Calculated properties

Calculations on cubic Cu<sub>3</sub>PTe<sub>4</sub> in P-43m, No. 215 with DFT-HSE06 yield a V/N of 25.9 Å³/atom.

In the lab, Mg2Si (Fm-3m) shows a volume of 21.22 Å³/atom (diffraction). Calculations on antifluorite magnesium silicide with SevenNet-0 (machine-learned potential) yield a V/N of 21.5 Å³/atom.

With DFT-r2SCAN, we obtain for LiAgNb2O6 in R3 a V/N of 11.7 Å³/atom.

Experimentally, Pt3Fe (Pm-3m) has a volume of 14.42 Å³/atom (diffraction). With mBEEF, we obtain for isoferroplatinum (Pt<sub>3</sub>Fe) (remark: not the ground state) a V/N of 14.1 Å³/atom.